Calculated properties

At the PET-OMat-S (machine-learned potential) level, Ta2WRu2 (I4mm) (remark: without LO-TO splitting) shows a highest-frequency Γ mode without LO–TO splitting of 191 cm^-1.

According to LDA, LiKS (P6_3/mmc, hexagonal) has a ΔHf of -1.3 eV/atom.

At the PBEsol level, InN (F-43m) (-1.2% biaxial strain in the (001) plane) shows an energy difference ΔE with respect to the unstrained lattice of 1.971 meV/atom and an average in-plane stress (tensile positive) of -1.648 GPa.

According to HSE06, Cs2TlGaSe6 (Cm) has a volume per atom of 36 Å3/atom.

At the optPBE-vdW level, Ga3In2Sb2As3 (Imm2, orthorhombic) shows a volume per atom of 29 Å3/atom.

According to WC, cubic caesium cadmium chloride has a volume per atom of 28 Å3/atom. Experiment gives it a volume of 28.12 Å³/atom (diffraction).

At the PET-OMAD-S (machine-learned potential) level, Cd2Zn2S3Se (R3m) shows an incompressibility of 63 GPa.

According to PBEsol, GaAlAsSb (P3m1) has a single-crystal elastic constant C33 of 129.2 GPa, a single-crystal elastic constant C44 of 27.14 GPa, a polycrystalline Poisson's ratio ν (Hill average) of 0.264, a Vickers hardness predicted by an empirical model of 5.181 GPa, a polycrystalline P-wave velocity of 4.742 km s⁻¹ and an isotropic aggregate VS of 2.687 km s⁻¹.

According to PBEsol, MnPtCu2 (I4/mmm) has a DOS near EF (about ±0.2 eV) of 0.414 states/eV per atom, a mean magnitude of the group velocity on the Fermi surface of 5.837 10⁵ m/s, a spin polarization near the Fermi level of -12.94 %, a modulus of rigidity (Hill average) of 68.81 GPa, a Hill-averaged Young's modulus of 183.3 GPa and a single-crystal elastic constant C11 of 237.6 GPa.

At the PBEsol level, Y6CN2O3 (C2/m) shows an incompressibility of 159 GPa.

According to PET-MAD-S 1.6+D3(BJ) (machine-learned potential), MoCaN2 (P6_3/mmc, hexagonal) has a volume per atom of 11 Å3/atom.

At the r2SCAN0 level, Ba2ScLiO4 (P4/mmm) shows a calculated bandgap of 4.1 eV.

At the LDA level, Al2CuAgTe4 (I-42m, tetragonal) shows a direction-averaged hole mass mh (harmonic mean) of 0.202 m₀, a modulus of rigidity (Hill average) of 22.25 GPa, a Hill-averaged Young's modulus of 59.36 GPa, a single-crystal elastic constant C11 of 78.25 GPa and a single-crystal elastic constant C12 of 51.13 GPa.

According to revTPSS, B7N5Sb2 (I-4m2) (remark: doubtful: it includes the strain energy of another functional's geometry) has a ΔHf of -0.1 eV/atom.

At the r2SCAN level, ordered Ge0.625Sn0.375 (R3m, rhombohedral) shows a mass per unit volume of 5.457 g cm⁻³, a mean nearest-neighbor separation of 2.569 Å, a lattice constant a of 4.260 Å, a unit-cell parameter c of 41.77 Å and a mean distance d_avg of the 4 nearest atoms from the Sn site of 2.633 Å.

At the HSE06 level, Ba2SrF6 (Immm) shows a calculated direct gap Eg,dir of 8.773 eV.